formula  symmetry  case  functional  remark  result  experiment
WC-type HfS  -  -  DFT-PBE  -  VRH shear modulus G 94.94 GPa; Young's modulus (Voigt–Reuss–Hill average) 236.2 GPa; stiffness matrix element C11 237.4 GPa; stiffness matrix element C12 96.24 GPa; stiffness matrix element C13 110.2 GPa; stiffness matrix element C33 283.9 GPa  -
TaAl  P4/mmm  +2% uniaxial strain along [001], other dimensions held  DFT-PBEsol  -  average nearest-neighbor distance 2.803 Å; minimum distance from Ta to its nearest neighbors 2.803 Å; maximum first-shell Ta–neighbour separation r_max 2.908 Å  -
W  Im-3m  -  DFT-PBE  -  bulk modulus B 307 GPa  bulk modulus 312 GPa
InMo₃Se₃  P6₃/m  -3% biaxial strain in the (0001) plane  DFT-PBEsol  -  atomic volume 20.1 Å^3/atom  -
WHfN₂  P4/mmm  -  DFT-PBE  -  mean density of states in a window of roughly ±0.2 eV centred on EF 0.541 states/eV per atom; average vF 6.263 10⁵ m/s  -
PdN₆H₁₂O₄  C2/m  -  HSEsol  -  calculated lowest direct bandgap 1.610 eV  -
SnHgSeTe  P6̄m2  -  r2SCAN+rVV10  -  atomic volume 32.3 Å^3/atom  -
In4PAs3  Pmm2  -  DFT-PBE  -  maximum first-shell P–neighbour separation r_max 2.611 Å  -
AlGaSc₂O₆  P6̄m2  -3.6% biaxial strain in the (11-20) plane  SevenNet-0 (machine-learned potential)  -  atomic volume 10.6 Å^3/atom  -
TiHfO₄  P4̄m2  at 9 GPa  DFT (r2SCAN)  -  volume change -4.207 %  -
KScTi2O6  Amm2  -  DFT-PBE  -  unit-cell parameter a 7.686 Å; b 5.498 Å; cell length c 5.828 Å; crystallographic density Dx 3.719 g/cm^3; average nearest-neighbor distance 1.968 Å  -
HgPb2Sn  Cm  at 1.5 GPa  DFT-PBEsol  -  calculated energy band gap 0.00 eV  -
AlAuNd  P6₃/mmc  -  MACE-MPA-0 (machine-learned potential)  -  lowest zone-centre optic mode frequency (negative when imaginary) 53.26 1/cm  -
HFeO₂  P1̄  -  DFT-PBE  -  atomic volume 8.9 Å^3/atom  HFeO2 (Cmc21): volume 9.31 Å³/atom (diffraction)
WVO₅  I4mm  -  RPBE  doubtful: it includes the strain energy of another functional's geometry  heat of formation -1.94 eV/atom  -
VHfO₄  Cmmm  +1.5% biaxial strain in the (001) plane  DFT-PBEsol  -  atomic volume 11.2 Å^3/atom  -
AlInSc₂N₄  R3m  R3m order with 20% unlike pairs  DFT-PBE  -  atomic volume 11.2 Å^3/atom  -
PbSi₃C₃Sn  P3m1  +3% uniaxial strain along [11-20]  DFT (LDA)  -  calculated energy band gap 0.00 eV  -
ScSbSeTe₂  Imm2  -  DFT-PBE  -  atomic volume 29.4 Å^3/atom  -
NiMnCo  P3m1  -  SevenNet-0 (machine-learned potential)  -  lowest zone-centre optic mode frequency (negative when imaginary) 114.8 1/cm  -
Ti₂HfN₃  C2/m  Immm order  RPBE  -  atomic volume 10.7 Å^3/atom  -
BiAgAuPd  R3̄m  -  MACE-MPA-0 (machine-learned potential)  without LO-TO splitting  highest-frequency Γ mode without LO–TO splitting 109 1/cm  -
matlockite (PbFCl)  -  at 4 GPa  AM05  -  hole effective mass (harmonic mean over directions) 0.865 mₑ  -
FeSi  P213  on the lattice of OsSi  DFT (r2SCAN)  -  calculated energy band gap 0.00 eV  unstrained FeSi (B20, P213): band gap 0.06 eV (approximate value)
alpha-GeTe  -  +0.5% uniaxial strain along [11-20]  SCAN  -  atomic volume 26.5 Å^3/atom  unstrained GeTe (Fm-3m): volume 27.16 Å³/atom (diffraction)
Cs₂O  R3̄m  -3% biaxial strain in the (0001) plane, other dimensions held  DFT (r2SCAN)  -  calculated energy band gap 0.98 eV  unstrained Cs2O (R-3m): band gap 2.0 eV (approximate)
PbNa₂NP  P4/mmm  -  DFT-PBE  -  heat of formation 0.32 eV/atom  -
SrSeO₃  P2₁/m  -  PET-MAD-S 1.6 (machine-learned potential)  -  bulk modulus B 58 GPa  -
CoAl3  Pm-3m  +3% uniaxial strain along [111], other dimensions held  MEAM (force field)  without LO-TO splitting  highest-frequency Γ mode without LO–TO splitting 394 1/cm  -
ZrS₂  -  ultrathin sheet  DFT-PBE  -  valence band maximum below the vacuum level 6.47 eV  -
CuNi₃Co₄  Pmmm  -  EAM (force field)  -  VRH shear modulus G 71.29 GPa; Young's modulus (Voigt–Reuss–Hill average) 188.2 GPa  -
InNaO₂  R3̄m  -  DFT-PBEsol  doubtful  hole effective mass (harmonic mean over directions) 1.447 mₑ  -